Computed values

We ran r2SCAN on the (012) surface of orthorhombic CuSr2GeSi2 (space group Fmmm) and found that its WF is 3.40 eV.
As measured, UPt (Cmcm) has a volume of 21.93 Å³/atom (diffraction). We ran r2SCAN on orthorhombic UPt intermetallic (space group Cmcm) and found that its volume per atom is 22.9 Å3/atom.
When the (101) surface of monoclinic AlSrSiN3 (space group P2_1) is calculated with r2SCAN, the surface energy γ is 1.57 J/m2.
We ran r2SCAN+U on tetragonal SrCuF4 (strontium copper fluoride) (space group I4/mcm) and found that its incompressibility is 75 GPa.
When the (100) surface of orthorhombic Ca6Pt5 intermetallic (space group Immm) is calculated with r2SCAN, the WF is 2.92 eV.
We ran r2SCAN on cubic ScRh2Sb (scandium rhodium antimonide) (space group Fm-3m) and found that its density is 9.36 g/cm³, its energy relative to competing phases is 66 meV atom⁻¹, its E_coh per atom is 5.19 eV atom⁻¹ and its DOS(E_F) is 0.92 per eV per atom.
We ran HSE06 on rhombohedral HgP (mercury phosphide) (space group R-3m) and found that its theoretical smallest direct band-gap energy E_g,dir is 0.96 eV and its theoretical E_g^SOC is 0.22 eV.
When α-sodium molybdate (gap: G0W0) is calculated with the Bethe-Salpeter equation (on r2SCAN's bands, from G0W0's gap), the theoretical energy of the lowest optically active exciton (with E_g from G0W0) is 4.86 eV.